Calculated properties

Mo2W4NbTa (P-4m2) | OFR2 | density of states within about 0.2 eV of the Fermi energy 0.413 states/eV per atom
NbZrSi2Sb2 (P4mm), lattice fixed to that of ZrNbSi2As2 | hybrid DFT (HSE06) | calculated energy gap 0.00 eV
Cs2SeS2 (Cmc21), -1% uniaxial strain along [001] | M06-2X | calculated energy gap 4.43 eV
RbLiCdSe2 (I-4m2) | DFT (r2SCAN) | formation energy from the elements -1.22 eV atom⁻¹
In7AgBa2 (P-4m2) | LAK | density of states within about 0.2 eV of the Fermi energy 0.348 states/eV per atom
PbHfO3 (R-3) | DFT (PBEsol) | volume 16.6 Å^3/atom [measured: PbHfO3 (Pbam): volume 14.10 Å³/atom (100 K, diffraction)]
CoRb2F4 (I4/mmm), -2% uniaxial strain parallel to [110] | hybrid DFT (HSE06) | largest atomic spin magnetic moment 2.786 μB
Rb2Li2RhO4 (C2/m) | SevenNet-l3i5 (machine-learned potential) (remark: without LO-TO splitting) | highest Γ-point phonon frequency 680 1/cm
PtNi2Co2Fe (Amm2), Amm2 configuration, 71% heteroatomic pairs | EAM (force field) | volume 11.4 Å^3/atom
SrSn4Se4S (Immm) | hybrid DFT (HSE06) | volumetric mass density 5.503 g/cm³ | average distance from each atom to its closest neighbor 3.000 Å | unit-cell parameter a 4.272 Å | cell parameter along the b axis 6.015 Å | lattice constant c 21.38 Å | average of the 6 shortest interatomic distances from the Sn site 3.009 Å
Nb2Co2GeGa (Pmc21) | DFT (PBEsol) | density of states within about 0.4 eV of the Fermi energy 0.722 states/eV per atom
PdFe7 (I4/mmm) | EAM (force field) | min. optical phonon freq. at Γ (imag. as negative) 143.6 1/cm